Computed values

crystal; symmetry; method; average volume per atom [Å3/atom]; experimental value
monoclinic Hf₂SSe₂Te; Pm, No. 6; vdW-DF3-opt2; 25.7; -
tetragonal Ti₃Zn₂Ge; P4/mmm, No. 123; PET-OMat-S (machine-learned potential); 15.6; -
rhombohedral ordered MgSe₀.₆Te₀.₄; R3m, No. 160; Hartree-Fock+SOC; 30.6; -
grossite calcium dialuminate; -; r2SCAN meta-GGA; 12.4; volume = 12.43 Å³/atom (diffraction)